{"compound": "CoMoB", "space_group": "#62", "method": "DFT (PBEsol)", "formation energy per atom [eV atom⁻¹]": -0.51}
{"compound": "TaCsF6", "space_group": "#148", "method": "PBE0", "formation energy per atom [eV atom⁻¹]": -3.44}
{"compound": "GaNi2Li", "space_group": "#225", "method": "DFT (PBE)", "formation energy per atom [eV atom⁻¹]": -0.33}
{"compound": "Pt3B", "space_group": "#74", "method": "r2SCAN meta-GGA", "formation energy per atom [eV atom⁻¹]": -0.20}
{"compound": "Ga2FeF9", "space_group": "#164", "method": "r²SCAN+U", "formation energy per atom [eV atom⁻¹]": -2.80}
{"compound": "PbSiSe3", "space_group": "#14", "method": "r²SCAN+rVV10", "formation energy per atom [eV atom⁻¹]": -0.56}
{"compound": "Hg8MnO", "space_group": "#12", "method": "DFT (PBEsol)", "formation energy per atom [eV atom⁻¹]": -0.23}
{"compound": "Zn4Rh3Sc", "space_group": "#63", "method": "r2SCAN meta-GGA", "formation energy per atom [eV atom⁻¹]": -0.54}
{"compound": "CrB-type CaSi", "space_group": "#63", "experiment": "formation enthalpy = -99.21 kJ/mol (powder, 298 K, Knudsen effusion mass spectrometry and microbalance)", "method": "r2SCAN meta-GGA", "formation energy per atom [eV atom⁻¹]": -0.61}
{"compound": "ScCoAc2O6", "space_group": "#225", "method": "DFT (PBEsol)", "formation energy per atom [eV atom⁻¹]": -2.97}
{"compound": "Cd4SiSe6", "space_group": "#9", "method": "r²SCANh", "formation energy per atom [eV atom⁻¹]": -0.74}
{"compound": "MoV5Si2", "space_group": "#132", "method": "DFT (PBE)", "formation energy per atom [eV atom⁻¹]": -0.46}